Ca2MnO3 in Immm, no. 71, +3.6% strain applied along the [010] axis / HSE06 / calculated VBM–CBM gap: 3.94 eV
half-Heusler YNiSb, +0.8% (001) biaxial strain / PBEsol / V/N: 20.8 A^3/atom; vs measured: unstrained YNiSb (F-43m): volume 20.96 Å³/atom (diffraction)
TiWS2Se2 in P-3m1, on the lattice of NbWS2Se2 / HSE06+D3(BJ) / calculated VBM–CBM gap: 0.00 eV
COSe in R3m, no. 160, +4.5% (10-10) biaxial strain / SevenNet-l3i5+D3(BJ) (machine-learned potential) (remark: without LO-TO splitting) / highest optical phonon frequency at Γ: 2055 cm⁻¹